DFT results

crystal; symmetry; case; functional; remark; result; experimental value
silver subfluoride (Ag2F); P-3m1; +1% uniaxial strain along [1-100]; MACE-MPA-0 (machine-learned potential); -; "total energy per atom referenced to zero strain 0.248 meV per atom; tension-positive uniaxial stress 0.518 GPa"; -
graphite (carbon); P63/mmc; biaxial ε∥ = +1.5%, (0001) plane; GFN1-xTB (tight binding); -; "total energy per atom referenced to zero strain 17.25 meV per atom; half-trace of the in-plane stress tensor (compression negative) 20.80 GPa"; -
2H-copper gallium oxide; -; -; WC; -; CBM effective mass 0.45 m_e; -
ZrNbC; R3m; -; r2SCAN+SOC; doubtful: it includes the strain energy of another functional's geometry; formation energy from the elements -0.6 eV atom⁻¹; -
alpha-titanium; -; (0001)-plane biaxial strain: -2.4%, cell clamped out of plane; SevenNet-l3i5 (machine-learned potential); without LO-TO splitting; highest phonon wavenumber at q = 0 (without LO–TO splitting) 103 cm^-1; -
zinc telluride (ZnTe); -; at 2 gigapascals; GLLB-SC; -; reciprocal of the direction-averaged inverse hole effective mass 0.217 m_e; ZnTe (zincblende, F-43m) at ambient pressure: hole mass = 0.65 m_e (300 K)
ordered CdSe0.75S0.25; Cm; -; PET-OMAD-S (machine-learned potential); -; "vt (polycrystal) 1.642 km/s; Debye temperature from elastic constants 183.2 K"; -
CsLi3F4; Pm-3m; -; PBEsol; -; "Hill shear modulus 17.56 GPa; E_Hill 45.65 GPa; highest zone-center phonon frequency of the computed cell 398.6 cm^-1; Poisson's ratio from the Hill-averaged bulk and shear moduli 0.300; aggregate compressional wave velocity VP 4.620 km/s; vt (polycrystal) 2.471 km/s"; -
Al3BAs4; P-43m; -; PBEsol; -; compression modulus 83 GPa; -
B2 rhodium aluminide; -; -; PBE; without LO-TO splitting; highest phonon wavenumber at q = 0 (without LO–TO splitting) 275 cm^-1; -
zinc-blende cadmium selenide; F-43m; biaxial ε∥ = +1%, (001) plane; PBEsol; -; "theoretical density 5.620 g/cm³; average nearest-neighbor distance ⟨dNN⟩ 2.639 Å; shortest Se nearest-neighbour distance 2.639 Å; largest Se–ligand distance in the first coordination shell 2.639 Å; out-of-plane strain ε⊥ for the (001) orientation -1.439 %"; unstrained CdSe (zincblende, F-43m): density = 5.74 g/cm³ (300 K)
ordered Hf0.5Ti0.5N; P-6m2; -; PBEsol; without LO-TO splitting; highest phonon wavenumber at q = 0 (without LO–TO splitting) 687 cm^-1; -
alpha-NbPd3; -; -; r2SCAN; -; "in-plane ρλ product 11.68 10⁻¹⁶ Ω m²; bulk resistivity × MFP, c direction 19.77 10⁻¹⁶ Ω m²"; -
titanium nitride (TiN); -; +0.8% axial strain in the [111] direction; optB88-vdW; -; "in-plane ρλ product 6.034 10⁻¹⁶ Ω m²; bulk resistivity × MFP, c direction 6.247 10⁻¹⁶ Ω m²; total energy per atom referenced to zero strain 0.681 meV per atom; tension-positive uniaxial stress 3.190 GPa"; -
NaAsCO; R3m; -; PBEsol; doubtful: the cell is unstable against strain in DFT; "elastic tensor component C11 8.56 GPa; elastic tensor component C12 20.13 GPa; elastic tensor component C13 0.26 GPa; elastic tensor component C33 4.12 GPa; elastic tensor component C44 -5.50 GPa"; -
antifluorite Na2S; Fm-3m; -1% biaxial strain in the (001) plane; PBEsol; -; "theoretical density 1.917 g/cm³; average nearest-neighbor distance ⟨dNN⟩ 2.800 Å; shortest S nearest-neighbour distance 2.800 Å; largest S–ligand distance in the first coordination shell 2.800 Å; out-of-plane strain ε⊥ for the (001) orientation 0.613 %"; unstrained Na2S (Fm-3m): density = 1.856 g/cm³ (293 K)
TiWRuCu; P4mm; -; PET-OMAD-S (machine-learned potential); -; "elastic tensor component C44 116.3 GPa; Poisson's ratio from the Hill-averaged bulk and shear moduli 0.340; aggregate compressional wave velocity VP 5.162 km/s; vt (polycrystal) 2.541 km/s; Debye temperature from elastic constants 351.8 K"; -
cubic potassium bismuthide; -; at 1.5 gigapascals; r2SCAN; -; CBM effective mass 0.13 m_e; -
HfPdSi; F-43m; -; r2SCAN; -; CBM effective mass 0.68 m_e; -
B3 beryllium selenide; -; +2.4% axial strain in the [110] direction; PBEsol; -; computed direct band gap 4.069 eV; unstrained BeSe (zincblende, F-43m): smallest direct gap = 5.5 eV (direct gap at zone centre)
LaAl2Ge2; P-3m1; under uniaxial strain of +2% in the [0001] direction, other dimensions fixed; PBE; -; computed VBM–CBM gap 0.0 eV; unstrained LaAl2Ge2 (P-3m1): band gap = 0 eV (a metal, no gap)
sodium iodide (NaI); Fm-3m; at 1 gigapascals; PBEsol; -; "elastic tensor component C44 7.16 GPa; Poisson's ratio from the Hill-averaged bulk and shear moduli 0.291; aggregate compressional wave velocity VP 3.026 km/s; vt (polycrystal) 1.643 km/s; Debye temperature from elastic constants 173.6 K"; "NaI (Fm-3m) at ambient pressure: C44 = 7.37 GPa (single crystal, 293 K, ultrasonic), longitudinal speed of sound = 2.72 km/s (298 K), Debye temperature = 164 K (calorimetric, near 0 K, from T^3 law); NaI (NaCl structure, Fm-3m) at ambient pressure: transverse speed of sound = 1.518 km/s (polycrystal, derived from elastic constants and density, VRH average); NaI (cubic, Fm-3m) at ambient pressure: Poisson's ratio = 0.27 (polycrystal, 293 K)"
rock-salt ScN; Fm-3m; +2.25% biaxial strain in the (001) plane, other dimensions held; PBEsol; -; "density of states within about 0.2 eV of the Fermi energy 0.025 states/eV per atom; total energy per atom referenced to zero strain 17.27 meV per atom; half-trace of the in-plane stress tensor (compression negative) 10.37 GPa"; -
NiCuSn2; P-3m1; -; PBEsol; -; intrinsic resistivity at 300 K 7 uOhm cm; -